First-principles data

crystal	symmetry	case	method	remark	result	observed
NaV5Nb4O18	Cm, No. 8	-	r²SCAN	-	largest local spin magnetic moment μ_spin 1.820 μ_B	-
vanadium monoselenide (VSe)	Fm-3m, No. 225	-	r²SCAN	not the ground state	calculated band gap 0.4 eV	-
rhombohedral double perovskite Ba2BiTaO6	-	(0001)-plane biaxial strain: -1%	HSE06@PBE	-	calculated direct band gap 3.836 eV	Ba2BiTaO6 (R-3): band gap 3.2 eV (film, 40 nm, optical absorption)
Nb2RuFe	P4/mmm	-	DFT-LDA	-	net magnetization 0.3 μ_B/atom	-
CsLiPb2Cl6	P4/mmm, No. 123	-	GGA-PBEsol	doubtful: it includes the strain energy of another functional's geometry	ΔHf -1.3 eV atom⁻¹	-
ordered Sc0.5Al0.5N	P4/mmm, No. 123	(100)-plane biaxial strain: +2.4%	revPBE	-	E(ε) − E(0) 17.62 meV per atom; half-trace of the in-plane stress tensor (compression negative) 11.04 GPa	-
Zn3SSeTe	Cm, No. 8	-1.6% axial strain in the [010] direction	MACE-MPA-0 (machine-learned potential)	-	atomic volume 24 Å3/atom	-
ordered AlP0.5As0.5	Pmn21, No. 31	(001)-plane biaxial strain: -0.8%	PET-OMAD-S (machine-learned potential)	-	atomic volume 21 Å3/atom	-
Ti2Te3	P-31c, No. 163	-	PET-OMat-S (machine-learned potential)	-	ΔHf -0.7 eV atom⁻¹	-
CrBiO4	Cmcm	-	GGA-PBEsol	doubtful: it includes the strain energy of another functional's geometry	ΔHf -1.5 eV atom⁻¹	-
W4CoNi	R-3m, No. 166	at 6 GPa	GGA-PBEsol	-	a-axis length 4.196 Å; lattice constant c 17.83 Å; calculated density 15.63 g/cc; mean distance to the closest neighbouring atom 2.363 Å; d_min(W–first shell) 2.350 Å; maximum first-shell bond length around tungsten 2.991 Å	-
zirconium silicate (ZrSiO4)	P-4m2, No. 115	-	GGA-PBEsol	-	me* 0.34 m_e	-
As	Pm-3m	-	r²SCAN	-	bulk modulus B0 90 GPa	As (R-3m): bulk modulus 63.1 GPa (298 K)
Co6ZrSiGe5	P6mm, No. 183	(0001)-plane biaxial strain: -3%	GGA-PBEsol	-	a-axis length 4.815 Å; lattice constant c 7.798 Å; calculated density 8.867 g/cc; mean distance to the closest neighbouring atom 2.423 Å; d_min(Ge–first shell) 2.386 Å; maximum first-shell bond length around germanium 2.679 Å	-
GaAl3P2Sb2	P-4m2, No. 115	-	r2SCAN+D3(BJ)	-	atomic volume 24 Å3/atom	-
ReNiP	F-43m	-	GGA-PBEsol	-	ΔHf 0.5 eV atom⁻¹	-
ScCu2GaO4	P-3m1	+3% biaxial strain in the (0001) plane	MACE-MPA-0 (machine-learned potential)	-	atomic volume 13 Å3/atom	-
BaSrFeBiO6	F-43m, No. 216	-	GGA-PBEsol	-	net magnetization 0.3 μ_B/atom	-
Ta3CN2	Pmm2, No. 25	-0.8% axial strain in the [100] direction	GGA-PBEsol	-	calculated band gap 0.0 eV	-
Li2AsPS6	Cm	+3% biaxial strain in the (100) plane	PBE+SOC	doubtful	direction-averaged hole mass mh (harmonic mean) 1.145 m_e	-
Ba2TiSnO6	P4/mmm, No. 123	(001)-plane biaxial strain: +0.8%	r²SCAN	-	a-axis length 5.790 Å; lattice constant c 4.057 Å; calculated density 6.560 g/cc; mean distance to the closest neighbouring atom 2.183 Å; d_min(Ba–first shell) 2.882 Å; maximum first-shell bond length around barium 2.895 Å	-
LiSbBr4	-	2D sheet	GGA-PBEsol	-	mean 2D Young's modulus 19.21 N/m	-
CdHgSSe	P3m1, No. 156	(0001)-plane biaxial strain: -2%	Stillinger-Weber (force field)	-	atomic volume 26 Å3/atom	-
tungsten disulfide (WS2)	P63/mmc, No. 194	(0001)-plane biaxial strain: -3%	DFT-LDA	-	atomic volume 16 Å3/atom	unstrained WS2 (P63/mmc): volume 17.68 Å³/atom (diffraction)